Calculated properties

Within DFT-r2SCAN, BaO6Br2 [C2/c] is found to have a lattice constant a of 12.35 Å, a lattice constant b of 7.997 Å and a lattice constant c of 8.580 Å. Experiment gives it a = 13.315, b = 7.902, c = 8.58 Å (single crystal, single-crystal X-ray diffraction, on the paper's own axes).